DFT results

| formula | symmetry | case | measured | method | remark | result |
|---|---|---|---|---|---|---|
| wurtzite AlN | - | neutral N monovacancy, in the nitrogen-rich limit, using a cell of 48 atoms | - | MACE-MPA-0+D3(BJ) (machine-learned potential) | - | energy of formation 5.6 eV |
| Ca2P | #166 | (11-20) surface plane, 14.6 Å thick layer | - | PBEsol | - | mean density of states in a window of roughly ±0.2 eV centred on EF 0.508 states/eV per atom |
| La2Si3N4O3 | #113 | (100) surface plane, 11.7 Å thick layer | - | r²SCAN | - | theoretical bandgap energy 2.3 eV |
| BiSbTe3 | #12 | nanosheet, thickness of 2 layers | - | PBE+D3 | - | E_vac − E_VBM 4.9 eV |
| Ga2TeSe | #187 | - | - | PBE+D3(BJ) | - | cell volume per atom 27 Å³/atom |
| Al2InP2As | #156 | neutral As-on-P antisite defect (next to 3 Al and 1 In), supercell size: 24 atoms | - | PBEsol | - | mean outward relaxation of the nearest neighbours around the defect 0.056 angstrom; maximum displacement of a host atom from its unrelaxed position 0.077 angstrom |
| hexagonal MnSb | - | - | saturation moment per atom = 1.75 μB | PBE | - | net magnetization 1.6 μ_B/atom |
| Cu2O | Pn-3m | - | volume = 12.97 Å³/atom (diffraction) | PET-OMat-S+D3(BJ) (machine-learned potential) | - | cell volume per atom 13 Å³/atom |
| Si3C2Ge | #5 | - | - | PBE | - | lattice parameter a 10.73 angstrom; b 4.771 angstrom; unit-cell edge length c 6.796 angstrom; theoretical density 3.650 g cm⁻³; mean nearest-neighbour distance 2.001 angstrom; lattice angle β of the conventional cell 108.8 ° |
| Ti3HfO8 | #71 | vanadium atom occupying a Ti lattice site (site 1 of 2), 1 in every 9 substituted | - | r²SCAN+D3(BJ)-ATM | - | total spin magnetic moment of the cell 1 Bohr magnetons; highest spin moment of any atom 0.789 Bohr magnetons |
| NiCoFe2 | #51 | (100) surface plane, 5.3 Å thick layer | - | MACE-MPA-0 (machine-learned potential) | - | surface energy σ 2.3 J m-2 |
| GaIn2H9 | P-3m1 | - | - | PET-MAD-S 1.6 (machine-learned potential) | - | Hill shear modulus 29.58 GPa; modulus of elasticity (Hill average) 74.90 GPa; stiffness matrix element C11 90.39 GPa; stiffness matrix element C12 28.86 GPa; stiffness matrix element C13 40.67 GPa; stiffness matrix element C33 79.56 GPa |
| In4AlP3As2 | Cm | (010) surface, 4.2 Å film | - | LDA | doubtful: it includes the strain energy of another functional's geometry | surface energy σ 0.7 J m-2 |
| Hf2CN | #12 | - | - | r²SCAN | doubtful: it includes the strain energy of another functional's geometry | E_f -1.5 eV per atom |
| MnTiBa2O6 | #225 | Pb atom occupying a Ba lattice site, 1 in every 8 substituted | - | PBEsol | not the ground state | lattice parameter a 7.821 angstrom; average bond length at the dopant site (12 nearest neighbors) 2.751 angstrom; volume change per atom -0.553 % |
| Rb2O | #166 | (10-11) surface plane, 14.6 Å thick layer | - | PBEsol | - | E_vac − E_VBM 1.7 eV |